First-principles data

tungstenite (tungsten disulfide) [#194], +2.25% shear strain between [0001] and [1-100] by r2SCAN+D3(BJ) (remark: without LO-TO splitting) -> highest zone-center phonon 445 cm-1 [experiment: WS2 (P63/mmc): highest zone-centre phonon 438 cm⁻¹ (at 300 K, by infrared reflectance, on a pressed pellet)]
HgLi2SiSe2Te2 [#42], +2.4% shear strain between [010] and [100] by GGA-PBEsol (remark: without LO-TO splitting) -> highest zone-center phonon 401 cm-1
WNb2HfP4 [#25] by GGA-PBEsol (remark: doubtful) -> resistivity at 300 K 56.7 μΩ cm
Ba2Cu2STeSe [Cm] by M06-2X -> calculated smallest direct gap 4.171 eV
Si5C [#156] by HSE (remark: without LO-TO splitting) -> highest zone-center phonon 757 cm-1
MgZn3S2Te2 [Pm] by GGA-PBEsol -> transverse speed of sound in a polycrystal 2.168 km/s, elastic Debye temperature 250.1 K
Al7GaN8 [#65], +2% biaxial strain in the (001) plane by HSE06+BSE -> refractive index at 589 nm with excitons 2.393
Sn2TiZr5 [#139] by HSE12s -> volume 21.6 Å³/atom
Gd2Si2O7 (gadolinium pyrosilicate) [#12], +1.5% biaxial strain in the (100) plane, other dimensions held by r²SCAN -> largest spin moment on one atom 6.929 μB, energy relative to the unstrained cell 5.356 meV/atom, mean in-plane stress, positive in tension 4.161 GPa
Ni2C [#189], on the lattice of Ni2B by r²SCAN -> calculated band gap 0.00 eV
AlGaNP [#156] by PET-OMat-S (machine-learned potential) -> elastic constant C44 41.73 GPa, Poisson's ratio (Hill average) 0.275, Vickers hardness (empirical estimate) 7.857 GPa, longitudinal speed of sound in a polycrystal 6.740 km/s, transverse speed of sound in a polycrystal 3.753 km/s, elastic Debye temperature 494.6 K
ZrLaSbO6 [#149] by r2SCAN+D3(BJ)-ATM -> lowest optical phonon at the zone centre (negative if imaginary) 93.26 cm⁻¹, mean electronic relative permittivity 3.892, long-wavelength refractive index (mean over directions) 1.973, birefringence (extraordinary less ordinary index) -0.137
In2CuAsS2 [#119] by PET-OMAD-S (machine-learned potential) -> lowest optical phonon at the zone centre (negative if imaginary) 40.18 cm⁻¹, mean lattice thermal conductivity at 300 K 6.841 W/(m K), lattice thermal conductivity across the c axis at 300 K 8.015 W/(m K), lattice thermal conductivity along the c axis at 300 K 4.495 W/(m K), mean lattice thermal conductivity at 300 K with a single isotope of each element 6.860 W/(m K)
NbFr2SeCl5 [#107], +3% uniaxial strain along [001] by r2SCANh -> calculated smallest direct gap 2.704 eV
Ir3CoLa4Ge4 [#121] by r²SCAN -> density 9.364 g/cm³, mean distance to the nearest neighbour 2.687 Å, lattice constant a 6.013 Å, lattice constant c 14.53 Å, mean distance from Co to its 4 nearest neighbours 2.455 Å, mean distance from Ir to its 4 nearest neighbours 2.550 Å
Cu2Sb-type manganese aluminum germanide [#129], at 10 GPa by HSE -> density of states within about 0.2 eV of the Fermi level 0.320 states/eV per atom, spin polarisation near the Fermi level -43.25 %, largest spin moment on one atom 3.518 μB [experiment: MnAlGe (Cu2Sb type, P4/nmm) at ambient pressure: ordered moment 1.7 μB (for Mn, M(I) site)]